- Na5FeO4 (space group Pmmn, No. 59): r2SCAN meta-GGA cell volume per atom 14.1 Å3/atom [experimental value: Na5FeO4 (Pbca): volume 13.95 Å³/atom (diffraction)]
- vacancy-ordered double perovskite Cs2TiBr6, gap: HSE06: the Bethe-Salpeter equation (on r2SCAN's bands) Eb^BSE (lowest singlet exciton) 1.357 eV, E(first bright exciton) − E(S1) 374 meV, total oscillator strength of the first bright excitonic transition 0.53 per nm³, first bright exciton's oscillator strength in its most strongly absorbed polarisation 0.8 per nm³, ΔEST 151.2 meV
- FeCr2Se5 (space group Cmcm): DFT (PBEsol) crystal density 6.09 g cm⁻³, Fermi-level density of states 0.37 per eV per atom
- La3Pd4Ge4 (space group Immm, No. 71): DFT (PBEsol) crystal density 8.27 g cm⁻³, Fermi-level density of states 0.67 per eV per atom
- LiBO2 (space group P-4m2): r2SCAN meta-GGA crystal density 2.94 g cm⁻³, E_hull (compound itself excluded from the hull) 167 meV atom⁻¹, cohesion energy 5.76 eV/atom [experimental value: LiBO2 (phase not stated): density 2.18 g/cm³ (298 K, monoclinic)]
- ahrensite (Fe2SiO4): r2SCAN+U crystal density 4.82 g cm⁻³, E_hull (compound itself excluded from the hull) 16 meV atom⁻¹ [experimental value: density 4.85 g/cm³ (spinel)]
- PbNiCo3O8 (space group C2/m, No. 12): r2SCAN+U net spin moment 0.00 μ_B/atom
- LiAlH4 (space group I-4, No. 82): r2SCAN meta-GGA bulk modulus K 4 GPa